Mg3As2 (Ia-3): calculated and measured properties

Formation energy. Calculations give -0.818 eV/atom with r2SCANh, -0.78 eV/atom with r2SCAN+rVV10 and -0.798 eV/atom with r2SCAN. Measurements give -421 kJ/mol, or -0.873 eV/atom (formation enthalpy, cubic).

Density. Calculations give 3.13 g/cm³ with r2SCAN, 3.16 g/cm³ with r2SCAN+rVV10 and 3.14 g/cm³ with r2SCANh. In the lab it is 3.148 g/cm³ (cubic, 298 K), 3.138 g/cm³ (Mn2O3 type, X-ray) and 3.165 g/cm³ (D5_3).

Volume. Calculations give 23.53 Å³/atom with r2SCANh, 23.51 Å³/atom with r2SCAN and 23.44 Å³/atom with r2SCAN+rVV10. Experiment gives 23.43 Å³/atom (diffraction).

Band gap. Calculations give 2.46 eV with G0W0 with spin-orbit coupling, 2.04 eV with HSE06, 1.85 eV with r2SCAN, 2.22 eV with DD-RSH-CAM with spin-orbit coupling, 2.28 eV with r2SCANh, 1.80 eV with r2SCAN+rVV10 and 2.60 eV with TASK. In the lab it is 2.6 eV (cubic).